Calculated properties

| Formula | Space group | Case | Theory | Remark | Result | lab value |
|---|---|---|---|---|---|---|
| Hf₂Nb₂C₃ (201) surface | C2/m | - | r²SCAN | - | E_vac − EF 3.52 eV | - |
| ordered BeSnAs₁.₅P₀.₅ | C2 | - | r2SCANh | - | computed direct gap Eg^dir 1.66 eV; bandgap calculated with spin–orbit coupling (SOC) 1.37 eV; theoretical density 4.94 g/cm3; energy relative to the most stable decomposition products 4 meV per atom | - |
| BiZn₂VO₆ | P1̄ | - | G0W0@r2SCAN | - | computed direct–fundamental quasiparticle gap difference (G₀W₀, electron–hole interaction neglected) 0.02 eV | - |
| MgZn₂(AsO₄)₂ | P2₁/c | - | HSE | - | computed direct gap Eg^dir 5.05 eV; theoretical density 4.13 g/cm3; energy relative to the most stable decomposition products -5 meV per atom | - |
| CuPt-ordered Ga₀.₅Al₀.₅As (112̄0) surface | R3m | - | the study of adsorption in HSE06 (starting from r2SCAN's structures) | - | CO adsorption energy (HSE06) -0.51 eV | - |
| Bi₇MnSb₂₄Se₄₈ | Cm | - | r2SCAN+rVV10 | - | theoretical density 6.04 g/cm3; energy relative to the most stable decomposition products 33 meV per atom; energy of cohesion 3.03 eV/atom; DOS at the Fermi level 0.15 per eV per atom | - |
| Ba₂CdP₂ (021) surface | Cmc2₁ | - | r²SCAN | may be polar | E_surf 0.65 J m-2 | - |
| YMoC₂ | Pnma | - | GGA-PBEsol | - | magnetic moment per atom 0.00 μB per atom | - |
| YAg₃Te₃ | R3̄ | - | r²SCAN | - | volume per atom 27.8 Å^3/atom | - |
| NaNi3O5 | Pnma | - | r²SCAN | - | computed energy band gap 0.39 eV | - |
| Tm₄N₃Se | R3̄m | ion: Cu, by: interstitial, directions: 1 | HSE06 (on a learned potential's structures, which DFT didn't relax again where its forces were small, with any size correction from that potential's own relaxations, and in HSE06's lattice) | - | HSE06 diffusion barrier for interstitial copper along the most favourable path 1.149 eV | - |
| IrZn | P6̄m2 | - | r²SCAN | - | volume per atom 13.8 Å^3/atom | - |
| K₂Te₃ (potassium tritelluride) | Pnma | (211) surface plane | r2SCAN+rVV10 | - | E_surf 0.31 J m-2 | - |
| Zr6AlAs2 | P-62m | - | r²SCAN | - | enthalpy of formation -0.83 eV/atom | - |
| Li2C2O4 | P21/c | - | r²SCAN | - | enthalpy of formation -1.72 eV/atom | formation enthalpy = -1375 kJ/mol (powder, 298.15 K, solution calorimetry) |
| ordered PbZr₀.₅Ti₀.₅O₃ | P4mm | - | py-sc-fermi, on r2SCAN's energies with HSE06's band edges | - | Fermi energy EF above the valence band maximum at 300 K 0.88 eV; log₁₀ of the hole density p (cm⁻³) at 300 K 4.7; log₁₀(incorporated acceptor concentration/cm⁻³) 19.8 | - |
| Ca₃Tl₂Ge₃ (012) surface | Pnma | - | r²SCAN | - | E_vac − EF 3.45 eV | - |
| BaAlBO₄ | P2₁/c | - | r²SCAN | - | volume per atom 14.7 Å^3/atom | - |
| Zn3SeS2 | Cc | - | r²SCAN | - | volume per atom 20.6 Å^3/atom | - |
| Hf₅BSb₃ (213̄0) surface | P6₃/mcm | - | r²SCAN | - | E_vac − EF 4.16 eV | - |
| Ca₂SnGe₂ (211) surface | P4/mbm | - | r²SCAN | - | E_surf 0.68 J m-2 | - |
| orthorhombic lead zirconate | - | Mg interstitial defect | the study of a defect (r2SCAN, against HSE06's band edges) | - | formation energy of the defect with the Fermi level at mid-gap, under growth conditions that favour it 1.84 eV; interstitial formation energy at mid-gap (elemental reference) -1.61 eV | - |
| MgAl₂Se₄ (211) surface | I4̄ | - | r2SCAN+rVV10 | - | E_surf 0.75 J m-2 | - |
| BaPdGa₂Ge | I4mm | - | r²SCAN | - | magnetic moment per atom 0.00 μB per atom | - |
| TaNb₈Mo₇O₃₂ | Fmmm | - | r2SCAN+U | the magnetic order is undecided | magnetic moment per atom 0.06 μB per atom | - |
| B2 ScZn | Pm3̄m | - | r2SCAN+rVV10 | - | theoretical density 5.01 g/cm3; energy relative to the most stable decomposition products -57 meV per atom; energy of cohesion 3.36 eV/atom; DOS at the Fermi level 0.74 per eV per atom | - |
| BaPd₃Tl₂ (101̄0) surface | P6mm | - | r²SCAN | - | E_surf 0.87 J m-2 | - |
| Y₄ThN₅ | I4/m | - | r²SCAN | - | theoretical density 7.16 g/cm3; energy relative to the most stable decomposition products 3 meV per atom; energy of cohesion 6.55 eV/atom; DOS at the Fermi level 0.15 per eV per atom | - |
| LiCuMnO₄ (110) surface | Imma | - | RPBE | - | adsorption energy of intact NH₃ (RPBE) -0.63 eV | - |
| CuIn₂PSe₂ | Cc | - | HSE | - | computed energy band gap 0.79 eV | - |
| Cu7Ag | P4/mmm | (103) surface | r²SCAN | perhaps lowered by a distortion | E_surf 1.49 J m-2 | - |
| ordered TiSn₀.₂₅Si₁.₇₅ | P1̄ | - | r²SCAN | - | magnetic moment per atom 0.00 μB per atom | - |